{"formula": "In3Ga2AlN6 (indium gallium aluminum nitride)", "sg": "P3m1", "case": "under uniaxial strain of -3% in the [11-20] direction", "xc": "GGA-PBEsol", "average strain perpendicular to the loading direction [%]": 0.815}
{"formula": "ordered Sc0.6In0.2Al0.2N", "sg": "Cm", "xc": "r²SCAN", "calculated smallest direct gap [eV]": 1.818}
{"formula": "RbMnMo2O8 (rubidium manganese molybdenum oxide)", "sg": "C2/m", "xc": "r²SCAN", "net magnetic moment μ [Bohr magnetons per atom]": 0.00}
{"formula": "YV4Si2 (yttrium vanadium silicide)", "sg": "P42/mnm", "xc": "GGA-PBE", "formation energy [eV per atom]": -0.40}
{"formula": "RuNiSi4 (ruthenium nickel silicide)", "sg": "R-3m", "xc": "GGA-PBEsol", "lattice constant a [Å]": 3.866, "unit-cell parameter c [Å]": 19.42, "density [g/cm³]": 5.392, "avg. NN distance r_NN [Å]": 2.355}
{"formula": "ZrS2 (zirconium sulfide)", "sg": "P63/mmc", "xc": "TPSS", "remark": "doubtful: it includes the strain energy of another functional's geometry", "structural energy difference relative to the Fm-3m form [meV per atom]": -63.56}
{"formula": "AuCu3-type ScIn3", "xc": "GGA-PBEsol", "remark": "without LO-TO splitting", "ω_max(Γ) [cm-1]": 190}
{"formula": "Cu2CdSnO4 (copper cadmium tin oxide)", "sg": "P-3m1", "xc": "LDA", "density of electronic states g(E) within roughly 0.4 eV on either side of the Fermi level [states/eV per atom]": 0.438, "maximum site-projected spin moment [μ_B]": 0.000}
{"formula": "Ta7Co6 μ phase", "xc": "GGA-PBEsol", "cell volume per atom [Å³/atom]": 13.9}
{"formula": "ordered PbZr0.5Hf0.5O3", "sg": "Fm-3m", "xc": "GGA-PBEsol", "CBM effective mass [m_0]": 0.26}
{"formula": "SnWO5 (tin tungsten oxide)", "sg": "I4mm", "xc": "GGA-PBEsol", "remark": "doubtful", "CBM effective mass [m_0]": 1.08}
{"formula": "VWMo2Si8 (vanadium tungsten molybdenum silicide)", "sg": "I-4m2", "xc": "GGA-PBEsol", "cell volume per atom [Å³/atom]": 13.2}
{"formula": "MnFe2Ni3 intermetallic", "sg": "Pmma", "case": "under uniaxial strain of +0.75% in the [001] direction", "xc": "PET-OMat-S (machine-learned potential)", "strain energy [meV per atom]": 0.208, "applied uniaxial stress (σ > 0 for tension) [GPa]": 0.826}
{"formula": "InGa3Al3P7", "sg": "Cm", "xc": "GGA-PBEsol", "lattice constant a [Å]": 12.92, "lattice constant b [Å]": 3.897, "unit-cell parameter c [Å]": 11.71, "density [g/cm³]": 3.521, "avg. NN distance r_NN [Å]": 2.369, "conventional unit-cell parameter β [°]": 95.78}
{"formula": "Ti2V intermetallic", "sg": "P-6m2", "xc": "SevenNet-0 (machine-learned potential)", "formation energy [eV per atom]": 0.09}
{"formula": "moschelite (HgI)", "sg": "I4/mmm", "case": "under uniaxial strain of +0.75% in the [100] direction", "xc": "LDA", "calculated smallest direct gap [eV]": 1.599}
{"formula": "TiO2-II", "sg": "Pbcn", "xc": "B3LYP", "calculated smallest direct gap [eV]": 4.335, "lab value": "TiO2 (anatase, I41/amd): smallest direct gap = 3.98 eV (experiment quoted from earlier work)"}
{"formula": "NaCl-type LaN", "xc": "WC", "formation energy [eV per atom]": -1.40, "lab value": "formation enthalpy = -301.7 kJ/mol (298 K)"}
{"formula": "ordered Ge0.2Sn0.8", "sg": "R-3m", "case": "under uniaxial strain of +1.2% in the [010] direction", "xc": "GGA-PBEsol", "lattice constant a [Å]": 4.503, "unit-cell parameter c [Å]": 55.20, "density [g/cm³]": 5.577, "avg. NN distance r_NN [Å]": 2.724, "shortest center-to-vertex distance in the Sn coordination polyhedron [Å]": 2.653, "longest center-to-vertex distance in the Sn coordination polyhedron [Å]": 2.836}
{"formula": "SnZnTe2 (tin zinc telluride)", "sg": "P4mm", "xc": "LDA", "density of electronic states g(E) within roughly 0.2 eV on either side of the Fermi level [states/eV per atom]": 0.413, "mean Fermi velocity ⟨v_F⟩ [10⁵ m/s]": 5.931}
{"formula": "cubic LaOF", "sg": "F-43m", "xc": "GGA-PBEsol", "structural energy difference relative to the P4/nmm form [meV per atom]": 52.42}
{"formula": "InGa6As7 (indium gallium arsenide)", "sg": "R3m", "case": "biaxial ε_∥ = -0.8%, (11-20) plane", "xc": "PET-MAD-S 1.6+D3(BJ) (machine-learned potential)", "cell volume per atom [Å³/atom]": 23.0}
{"formula": "ordered Si0.5Ge0.5C2As4", "sg": "P-43m", "xc": "PET-OMAD-S (machine-learned potential)", "remark": "without LO-TO splitting", "ω_max(Γ) [cm-1]": 1093}
{"formula": "PbTiO3 (lead titanium oxide)", "sg": "Pm-3m", "case": "in the PbHfO3 lattice", "xc": "LDA", "calculated energy gap [eV]": 1.62}